Simulation summary

Compound	Space group	System	lab value	Functional	Remark	Result
Li3Al2GaO6	C2/m	(010) surface, 8.5 Å film	-	vdW-DF-C09	-	ionization potential (IP) 6.13 eV
Nb₂TaMoS₄Se₄	-	atomically thin sheet	-	DFT (r2SCAN)	doubtful: it includes the strain energy of another functional's geometry	enthalpy of mixing from the two-dimensional end members NbMoS₂Se₂ and NbTaS₂Se₂ of the same structure type 1.614 meV/atom
ordered Hf₀.₅Zr₀.₅GeS	P4mm, #99	-	-	DFT (r2SCAN)	doubtful	density of states within about 0.4 eV of the Fermi energy 0.178 states/eV per atom
normal spinel MgIn₂O₄	-	neutral v(In) center, 28-atom host supercell	-	DFT (r2SCAN)	-	largest on-site spin moment 0.418 μB
ordered Cs₀.₅K₀.₅Cl	P2₁/m, #11	neutral v(Cl) center (7-fold site), 32-atom host supercell	-	hybrid DFT (HSE06)	-	calculated largest energy gap near the Fermi level 4.762 eV; calculated ε(lowest unoccupied) − ε(highest occupied) 0.303 eV; total spin moment per cell 1 μB; largest on-site spin moment 0.023 μB
ordered RuGa₀.₅Al₀.₅	P4/mmm, #123	neutral v(Ru) center, 32-atom simulation cell, with respect to the elemental phases	-	DFT-PBEsol	-	formation enthalpy 1.23 eV
ordered W₀.₅Mo₀.₅Se₂	Pmmn, #59	-	W0.5Mo0.5Se2 (alloy, P63/mmc): smallest direct gap = 1.56 eV (optical absorption at room temperature)	HSE06@PBE	-	calculated direct gap Eg,dir 1.524 eV
PtPdSi2	Pmn21	(100) surface, 5.3 Å film	-	DFT-PBE	-	work function Φ 4.72 eV
AlInGa₄N₆	Cm, #8	-	-	DFT (LDA)	doubtful: it includes the strain energy of another functional's geometry	heat of formation -0.76 eV atom⁻¹
CdZrCSe	P3m1, #156	(112̄0) facet, film thickness 8.0 Å	-	DFT (LDA)	-	calculated E_gap 0.84 eV
ordered Mg₀.₂₅Zn₀.₇₅S	P3m1, #156	neutral v(S) center (site 1 of 4), 32-atom simulation cell, with respect to the elemental phases	-	MACE-MPA-0 (machine-learned potential)	-	formation enthalpy 3.81 eV
InAl₅N₆	Cm, #8	neutral v(N) center (site 5 of 6), 36-atom host supercell	-	DFT-PBE	-	average displacement of first-nearest-neighbor atoms away from the defect site -0.034 Å; max. displacement of host atoms 0.320 Å
InGaS2	R3m	sheet, 4 layers	-	HSE06@PBE	doubtful	ionization potential (IP) 6.65 eV
ordered InSe₀.₅S₀.₅	P6₃mc, #186	atomically thin sheet, 1 monolayer	-	rVV10	-	harmonic average of the effective mass of holes over crystal directions 3.560 m₀
HfPtS2Se2	Imm2	Ta substituting for Hf, 1 in 4	-	r2SCAN+D3(BJ)-ATM	doubtful: it includes the strain energy of another functional's geometry	substitution energy E_sub 1.80 eV
IrPtGeSi	Pm, #6	Zn(Pt) center (10-fold site), (001) biaxial strain ε∥ = -1.5% (ordered-cell indexing), 25% Zn	-	DFT-PBEsol	-	density of states within about 0.4 eV of the Fermi energy 0.285 states/eV per atom